Within revPBE, VTiO4 (space group Cmmm) is found to have a calculated bandgap energy of 0.00 eV.
Os (space group P63/mmc) (at 7.5 GPa) was studied in DFT (LDA), where its calculated bandgap energy equals 0.00 eV. In the lab, Os (P63/mmc) at ambient pressure shows a band gap of 0 eV (a metal, no gap).
Within GW (G₀W₀@LDA), zincblende zinc(II) sulfide (-2% biaxial strain in the (111) plane) is found to have a calculated bandgap energy of 3.21 eV. Experiment gives unstrained ZnS (cubic, F-43m) a band gap of 3.67 eV (298 K).
Sc2Ge2Te5 (space group P-3m1) was studied in GW (G₀W₀@PBEsol), where its calculated bandgap energy equals 1.00 eV.
Within revPBE, monoclinic GeSi₂N₄ (space group P2₁/m) is found to have a calculated bandgap energy of 3.79 eV.
Within DFT (PBE), trigonal lanthanum oxyselenide (space group P3̄m1) is found to have a calculated bandgap energy of 2.43 eV.
trigonal ordered In₀.₇₅Ga₀.₂₅Te₀.₅Se₀.₅ (space group P3m1) (+2% uniaxial strain along [1-100]) was studied in HSE06@PBE, where its calculated bandgap energy equals 0.66 eV.
Within GW (G₀W₀@LDA), trigonal BaMg₂Bi₂ (space group P3̄m1) is found to have a calculated bandgap energy of 0.92 eV.
Within GW (G₀W₀@PBE), tetragonal barium titanium oxide (space group P4mm) is found to have a calculated bandgap energy of 3.30 eV. In experiments on BaTiO3 (P4mm), the band gap is 3.2 eV.
trigonal In₅GaN₆ (space group P3m1) (-1% uniaxial strain along [11-20]) was studied in hybrid DFT (HSE06), where its calculated bandgap energy equals 0.83 eV.
Within DFT (PBE), tetragonal PMnO₃ (space group P4mm) (at 5 GPa) is found to have a calculated bandgap energy of 0.00 eV.
Within DFT (r2SCAN), a sheet of TiZrSe2Te2 is found to have a calculated bandgap energy of 0.00 eV.
tetragonal PbAl₂SnO₆ (space group I4̄2m) was studied in DFT (PBEsol), where its calculated bandgap energy equals 0.33 eV.
tetragonal ordered GaP₀.₅As₀.₅ (space group P4̄m2) (+2.25% shear strain between [110] and [001]) was studied in PBE0@PBE, where its calculated bandgap energy equals 2.20 eV. Experimentally, unstrained GaP0.5As0.5 (alloy, F-43m) has a band gap of 2.0 eV (300 K).
V6GaGe (space group Pm-3) (-1% biaxial strain in the (001) plane) was studied in DFT (PBEsol), where its calculated bandgap energy equals 0.00 eV.
Within GW (G₀W₀@PBEsol), WMoSe4 (space group P-6m2) (+1.2% shear strain between [1-100] and [11-20]) is found to have a calculated bandgap energy of 1.15 eV. In experiments on Mo0.5W0.5Se2 (monolayer, P63/mmc), the optical gap is 1.57 eV (monolayer, 300 K, photoluminescence).
Within SCAN, Hf4Ti3N7 (space group C2/m) (+2% uniaxial strain along [010], other dimensions held) is found to have a calculated bandgap energy of 0.00 eV.
Within DFT (PBEsol), monoclinic In₃AlN₃Sb (space group Pm) is found to have a calculated bandgap energy of 0.00 eV.
Na3PAs2Br2 (space group Fmm2) was studied in DFT (PBEsol), where its calculated bandgap energy equals 0.63 eV.
rhombohedral CuPbSTe (space group R3m) was studied in r²SCAN+rVV10, where its calculated bandgap energy equals 0.00 eV.
Within HSE03, a sheet of TaInPI is found to have a calculated bandgap energy of 0.00 eV.
orthorhombic ordered PbS₀.₅Se₀.₅ (space group Imma) was studied in DFT (PBEsol) (remark: doubtful: the gap is so narrow that the bands may be crossed or inverted), where its calculated bandgap energy equals 0.08 eV. Measurements on PbS0.5Se0.5 (alloy, Fm-3m) find a band gap of 0.33 eV (300 K).
Within GW (G₀W₀@PBE), rhombohedral IGZO (space group R3m) is found to have a calculated bandgap energy of 2.82 eV. Experimentally, InGaZnO4 (R-3m) has a band gap of 3.27 eV (powder, optical gap).
Ge3Si3N8 (space group Cc) (+2.4% biaxial strain in the (001) plane, other dimensions held) was studied in HSE06@PBE, where its calculated bandgap energy equals 4.06 eV.
tetragonal In₄NP₂Sb (space group P4̄m2) (+4.5% shear strain between [001] and [100]) was studied in DFT (r2SCAN), where its calculated bandgap energy equals 0.00 eV.
Within DFT (PBE), NbFeCoSi (space group F-43m) (+3% uniaxial strain along [110]) is found to have a calculated bandgap energy of 0.00 eV.
rhombohedral ordered Ga₀.₅Al₀.₅As₀.₅Sb₀.₅ (space group R3m) (on the lattice of GaAlPSb) was studied in GW (G₀W₀@PBE), where its calculated bandgap energy equals 1.05 eV.
hexagonal ordered W₀.₅Mo₀.₅S₂ (space group P6̄m2) (+2.25% biaxial strain in the (0001) plane) was studied in HSEsol, where its calculated bandgap energy equals 1.03 eV. When unstrained W0.5Mo0.5S2 (alloy, P63/mmc) is measured, the band gap is 1.4 eV (photoluminescence at ambient conditions).
MgSnGe2N4 (space group Cm) (at 10 GPa) was studied in DFT (LDA), where its calculated bandgap energy equals 0.81 eV.
hexagonal MoSSe (space group P6̄m2) (-2.4% uniaxial strain along [1-100], other dimensions held) was studied in HSE06@PBE, where its calculated bandgap energy equals 1.20 eV. As measured, MoSSe (P3m1) has an optical gap of 1.78 eV (film, 1 layer, 0 K, photoluminescence of the neutral exciton).
CsKSnCl6 (space group F-43m) (-0.8% uniaxial strain along [001]) was studied in HSE06@PBE, where its calculated bandgap energy equals 3.83 eV.
Within GW (G₀W₀@PBEsol), tetragonal InAl₂PAs₂ (space group I4̄m2) (at 2 GPa) is found to have a calculated bandgap energy of 1.85 eV.